LaCuGa3 (I4mm): calculated and measured properties

### Lattice constant c
| source | value | notes |
|---|---|---|
| r2SCAN | 10.39 Å | calculated |
| PBEsol | 10.29 Å | calculated |
| expt. | 10.448 Å | 293 K, diffraction |

### Band gap
| source | value | notes |
|---|---|---|
| TPSS | 0.00 eV | calculated |
| PBE | 0.00 eV | calculated |
| r2SCAN | 0.00 eV | calculated |
| BLYP | 0.00 eV | calculated |
| LDA | 0.00 eV | calculated |
| PBEsol | 0.00 eV | calculated |
| WC | 0.00 eV | calculated |
| expt. | 0 eV | a metal, no gap |